Calculated properties

PET-MAD-S 1.6 (machine-learned potential) gives tetragonal Cu₃Se₂ (P4̄2₁m) (biaxially strained by -1% in the (001) plane) an atomic volume of 17 A^3/atom. Experimentally, unstrained Cu3Se2 (P-421m) has a volume of 17.56 Å³/atom (diffraction).
r2SCAN predicts that monoclinic MgScGaSnN₄ (Pm) has a calculated minimum direct energy gap of 1.672 eV.
PW91 predicts that monoclinic Ag₂Ni₃Sn₂ (C2/m) (biaxially strained by -3.6% in the (001) plane) has a density of states within about 0.2 eV of the Fermi energy of 0.605 states/eV per atom.
r2SCAN0 gives orthorhombic LiCr₃O₈ (Pnnm) (remark: not the ground state) a calculated electronic band gap of 4.0 eV.